Calculated properties

GGA-PBEsol predicts that VZrHfN2 (R3m) (cell parameters taken from HfZrNbN2) has a resistivity times mean free path, ρλ (along c) of 8.995 10⁻¹⁶ Ω m². r²SCAN predicts that CdSe (Fm-3m) ((001) biaxial strain, ε = +2%) has a volume of 23.6 Å³/atom. When unstrained CdSe (P63mc) is measured, the volume is 28.05 Å³/atom (diffraction). HSE predicts that Au4TeSe5 (I4/m) (cell parameters taken from Ag4TeSe5) has a computed band gap of 0.00 eV. r2SCANh predicts that AlGa2PTe3 (Cm) has a volume of 27.8 Å³/atom. HSE06+D3 predicts that HfS2Cl2 (P-1) has a volume of 23.9 Å³/atom. vdW-DF3-opt1 gives Rb4SeTe (R-3m) (under biaxial strain of -3.6% in the (11-20) plane, other dimensions fixed) an energy relative to the unstrained cell of 13.60 meV/atom and a mean in-plane stress, positive in tension of -1.428 GPa. r²SCAN gives GaAlPBi (Pmm2) a bulk modulus of 61 GPa. r²SCAN predicts that Zn2Mg2Sr2Si3Ge (C2) (cell parameters taken from Sr2Mg2Au2Si3Ge) has a lowest optical phonon at the zone centre (negative if imaginary) of 92.30 cm⁻¹.